compound; space group; case; theory; remark; magnetic moment [μB per atom]; expt.
cubic GaMn₃N; #221; ε_biax = +1% in the (001) plane; PBEsol; -; 0.60; -
monoclinic O₈Ti₃V; #12; -; PBE; -; 0.08; -
tetragonal FeO₆RuSr₂; #123; +1.5% uniaxial deformation along [110]; revPBE+U; doubtful: the cell isn't fully relaxed; 0.77; -
rutile VO2; P42/mnm; spins ferromagnetic; PBEsol; -; 0.33; -
tetragonal Ba₂CrHfO₆; #139; -; r2SCAN; -; 0.00; -
AuCr2GaO4; C2/m; +2% biaxial strain in the (001) plane; PBEsol; not the ground state; 0.67; -
BiBr₆V; -; ultrathin sheet, +3% uniaxial strain along the shortest lattice vector, other dimensions fixed; WC; -; 0.25; -
trigonal Ag₂CuMn₃; #156; -; PBE; doubtful; 1.30; -
tetragonal CoLiO₄P; #82; -; HSE06; -; 0.43; CoLiO4P (olivine, orthorhombic, Pnma): saturation moment per atom = 0.5143 μB (along b, pulsed-field magnetization)
Fe7Pd; Cmmm; +2% uniaxial strain along [100]; LDA; -; 2.17; -
TiPtTe4; P2/m; -; PBE+D3(BJ); -; 0.04; -
orthorhombic FeGaMgO₄; #37; -; r2SCAN; -; 0.00; -
trigonal CoCuPt; #156; lattice fixed to that of CoAgCu; PBE; -; 0.00; -
tetragonal Co₂Cu₄PdPt; #99; under 5 GPa pressure; PBEsol; -; 0.48; -
monoclinic AsCrO₄Pd; #15; -; PBE+U; -; 0.00; -
rhombohedral CrFeO₃; #155; -; PW91; -; 0.00; -
tetragonal Al₂O₆TiY; #123; under 20 GPa pressure; PBE; -; 0.10; -
hexagonal Ba₃Bi₂C₂Eu₃; #194; -; PBE+U; -; 1.92; -
monoclinic FeP₂S₆V; #5; -; PBE; -; 0.10; -
PtS₆TaV; -; ultrathin sheet; PBEsol; -; 0.22; -
monoclinic Co₃Cu₂Ni; #8; -1% uniaxial deformation along [010]; PBE; -; 0.91; -
trigonal Hf₃S₂Se₈V₂; #156; -; vdW-DF-cx; -; 0.14; -
tetragonal AgMn₃N; #115; ε_biax = +2% in the (001) plane; PBEsol; -; 0.00; -
Cl₂Cu; -; ultrathin sheet, biaxially strained in plane by +2%; PBEsol; -; 0.00; -
rhombohedral MnO₆SnTi₂; #146; -; LDA; -; 0.50; -
orthorhombic CCrNTi; #47; applied [010]–[001] shear of +4.5%; r2SCAN; -; 0.00; -
cubic FeRu₂Sn; #225; -; PBEsol; -; 1.03; saturation moment per atom = 0.825 μB (Heusler, 77 K, in a field of 7 kOe)
monoclinic InTe₄V; #10; ε_biax = +2.25% in the (001) plane; LDA; -; 0.06; -
rhombohedral HfNi₂O₆Ti; #146; ε_biax = -0.8% in the (0001) plane; LDA+U; -; 0.40; -
alpha-MnS; -; under 6 GPa pressure; HSEsol; "not the ground state; doubtful"; 2.48; -
Fe4Co5Ni; P4/mmm; -3% uniaxial strain along [100]; r2SCAN; -; 2.11; -
tetragonal Fe₂IrNi₅; #139; under 4 GPa pressure; PBE+rVV10L; -; 1.18; -